Simulation summary

[HSE06] HfTiFe3Sb2 [R3m]: energy at which optical absorption first reaches 10 per micrometre = 2.057 eV, reflectivity at 589 nm = 50.70 %, real refractive index (589 nm) = 5.870, real refractive index (193 nm) = 1.963, extinction coefficient k at 193 nm = 2.134
[PBEsol] spinel Ni2GeO4, 7.5 GPa: energy at which optical absorption first reaches 10 per micrometre = 1.207 eV, reflectivity at 589 nm = 19.31 %, real refractive index (589 nm) = 2.294, extinction coefficient k at 589 nm = 0.721, extinction coefficient k at 193 nm = 1.276
[PBEsol] SnSrO3 [Imma, no. 74], +1% isotropic strain within the (100) plane: energy at which optical absorption first reaches 10 per micrometre = 3.034 eV, reflectivity at 589 nm = 16.31 %, real refractive index (589 nm) = 2.355, extinction coefficient k at 589 nm = 0.027, real refractive index (193 nm) = 2.389, extinction coefficient k at 193 nm = 0.751
[r2SCAN] Zn6STe5 [P3m1, no. 156]: energy at which optical absorption first reaches 10 per micrometre = 3.084 eV, reflectivity at 589 nm = 25.23 %, real refractive index (589 nm) = 3.017, extinction coefficient k at 589 nm = 0.072, real refractive index (193 nm) = 1.694, extinction coefficient k at 193 nm = 2.502
[GW (G0W0@r²SCAN)] NaF5 [I41/amd], at 20 GPa: energy at which optical absorption first reaches 10 per micrometre = 2.024 eV, reflectivity at 589 nm = 63.53 %, real refractive index (589 nm) = 8.598, extinction coefficient k at 589 nm = 1.475, real refractive index (193 nm) = 0.206, extinction coefficient k at 193 nm = 0.888
[PBEsol] Ge-III, +1.5% isotropic strain within the (100) plane: energy at which optical absorption first reaches 10 per micrometre = 0.977 eV, reflectivity at 589 nm = 65.14 %, real refractive index (589 nm) = 5.626, extinction coefficient k at 589 nm = 4.544, real refractive index (193 nm) = 0.753, extinction coefficient k at 193 nm = 2.460 [measured: unstrained Ge (diamond, Fd-3m): refractive index 4 (300 K)]
[HSE06] Hg2Ge2SeO [P2_1/m, no. 11]: energy at which optical absorption first reaches 10 per micrometre = 1.204 eV, reflectivity at 589 nm = 56.16 %, real refractive index (589 nm) = 4.917, extinction coefficient k at 589 nm = 3.139, real refractive index (193 nm) = 1.281, extinction coefficient k at 193 nm = 1.782
[MGGAC] MgC2 [P4_2/mnm, no. 136], -0.8% isotropic strain within the (001) plane: energy at which optical absorption first reaches 10 per micrometre = 5.327 eV, reflectivity at 589 nm = 12.13 %, real refractive index (589 nm) = 2.069, extinction coefficient k at 589 nm = 0.000, real refractive index (193 nm) = 2.662, extinction coefficient k at 193 nm = 0.958
[r2SCAN] TaGaBa4O8 [Cmmm, no. 65]: energy at which optical absorption first reaches 10 per micrometre = 4.656 eV, reflectivity at 589 nm = 12.96 %, real refractive index (589 nm) = 2.125, extinction coefficient k at 589 nm = 0.000, real refractive index (193 nm) = 2.300, extinction coefficient k at 193 nm = 1.232
[HSE06] B4P2AsSb [P3m1, no. 156]: energy at which optical absorption first reaches 10 per micrometre = 3.766 eV, reflectivity at 589 nm = 26.69 %, real refractive index (589 nm) = 3.137, extinction coefficient k at 589 nm = 0.005, real refractive index (193 nm) = 3.478, extinction coefficient k at 193 nm = 3.816
[rev-vdW-DF2] Sb4S2Se3Te [Pm], on the lattice of In4S2Se3Te: energy at which optical absorption first reaches 10 per micrometre = 1.090 eV, reflectivity at 589 nm = 62.97 %, real refractive index (589 nm) = 5.779, extinction coefficient k at 589 nm = 4.059, real refractive index (193 nm) = 1.047, extinction coefficient k at 193 nm = 1.489
[GW (G0W0@PBE)] GeAsS3 [C2/m, no. 12], keeping the SiAsS3 lattice: energy at which optical absorption first reaches 10 per micrometre = 2.722 eV, reflectivity at 589 nm = 30.04 %, real refractive index (589 nm) = 3.425, real refractive index (193 nm) = 1.947, extinction coefficient k at 193 nm = 2.056 [measured: GeAsS3 (amorphous): refractive index 2.393 (film, at 632.8 nm, before light exposure)]
[HSE06] AgCsC2 [P4_2/mmc, no. 131]: energy at which optical absorption first reaches 10 per micrometre = 4.128 eV, reflectivity at 589 nm = 7.586 %, real refractive index (589 nm) = 1.760, extinction coefficient k at 589 nm = 0.000, real refractive index (193 nm) = 1.466, extinction coefficient k at 193 nm = 0.483
[r²SCANh] PbGe2SSe2 [Imm2, no. 44], 4 GPa: energy at which optical absorption first reaches 10 per micrometre = 1.375 eV, reflectivity at 589 nm = 53.40 %, real refractive index (589 nm) = 5.583, extinction coefficient k at 589 nm = 2.142, real refractive index (193 nm) = 0.992, extinction coefficient k at 193 nm = 2.090
[evGW0@r²SCAN] In2Sc2As3F3 [C2, no. 5], keeping the Sc2In2P3F3 lattice: energy at which optical absorption first reaches 10 per micrometre = 1.837 eV, reflectivity at 589 nm = 34.70 %, real refractive index (589 nm) = 3.720, extinction coefficient k at 589 nm = 0.713, real refractive index (193 nm) = 1.418, extinction coefficient k at 193 nm = 1.595
[HSE06] CuSrSF [P4/nmm, no. 129], ε = -3.6% along [001], all other strain components zero: energy at which optical absorption first reaches 10 per micrometre = 3.846 eV, reflectivity at 589 nm = 14.43 %, real refractive index (589 nm) = 2.225, extinction coefficient k at 589 nm = 0.000, real refractive index (193 nm) = 2.300, extinction coefficient k at 193 nm = 1.139
[DSH] MgCa4SrS6 [C2/m, no. 12]: energy at which optical absorption first reaches 10 per micrometre = 5.119 eV, reflectivity at 589 nm = 12.96 %, real refractive index (589 nm) = 2.125, extinction coefficient k at 589 nm = 0.000, real refractive index (193 nm) = 2.667, extinction coefficient k at 193 nm = 0.971
[HSE06] NiFr2H4 [I4/mmm, no. 139], 1.5 GPa: energy at which optical absorption first reaches 10 per micrometre = 4.281 eV, reflectivity at 589 nm = 8.440 %, real refractive index (589 nm) = 1.819, extinction coefficient k at 589 nm = 0.000, real refractive index (193 nm) = 1.587, extinction coefficient k at 193 nm = 0.391
[HSE06] MoO3-II [P21/m], -1.5% biaxial strain in the (001) plane: energy at which optical absorption first reaches 10 per micrometre = 4.172 eV, reflectivity at 589 nm = 17.62 %, real refractive index (589 nm) = 2.447, extinction coefficient k at 589 nm = 0.000, real refractive index (193 nm) = 1.910, extinction coefficient k at 193 nm = 1.739 [measured: unstrained MoO3 (Pnma): refractive index 2.3]
[r2SCAN] cubic CaTlF3: energy at which optical absorption first reaches 10 per micrometre = 5.129 eV, reflectivity at 589 nm = 7.187 %, real refractive index (589 nm) = 1.733, extinction coefficient k at 589 nm = 0.000, real refractive index (193 nm) = 2.153, extinction coefficient k at 193 nm = 0.903
[HSE06] Li9NSe3 [Pm-3m]: energy at which optical absorption first reaches 10 per micrometre = 4.724 eV, reflectivity at 589 nm = 13.82 %, real refractive index (589 nm) = 2.183, extinction coefficient k at 589 nm = 0.000, real refractive index (193 nm) = 2.836, extinction coefficient k at 193 nm = 1.916
[AK13] gamma-Ge3N4 [Fd-3m, no. 227]: energy at which optical absorption first reaches 10 per micrometre = 4.411 eV, reflectivity at 589 nm = 17.94 %, real refractive index (589 nm) = 2.469, extinction coefficient k at 589 nm = 0.000, real refractive index (193 nm) = 2.994, extinction coefficient k at 193 nm = 0.849 [measured: refractive index 2.4 (Brillouin scattering combined with laser ultrasonics)]
[HSE06] SnMg2SiN4 [I-42m, no. 121], +0.5% [001] uniaxial strain: energy at which optical absorption first reaches 10 per micrometre = 4.727 eV, reflectivity at 589 nm = 13.38 %, real refractive index (589 nm) = 2.154, extinction coefficient k at 589 nm = 0.000, real refractive index (193 nm) = 2.454, extinction coefficient k at 193 nm = 1.059
[r2SCAN] Pb5Mg2S5Se2 [Cm, no. 8]: energy at which optical absorption first reaches 10 per micrometre = 2.321 eV, reflectivity at 589 nm = 37.02 %, real refractive index (589 nm) = 4.094, extinction coefficient k at 589 nm = 0.235, real refractive index (193 nm) = 1.202, extinction coefficient k at 193 nm = 1.604